Simulation summary

* triclinic C4H16B5NO11 [P1, no. 1]: r²SCAN+rVV10 V/N 9.0 Å³ per atom; vs experiment: volume 9.50 Å³/atom (120 K, diffraction)
* Hf5TaCo6 [Immm]: DFT (r2SCAN) Hf-site μ_spin magnitude (incl. SOC) 0.14 μ_B, Co-site μ_spin magnitude (incl. SOC) 1.46 μ_B, total spin magnetization with SOC 6.79 μB per formula unit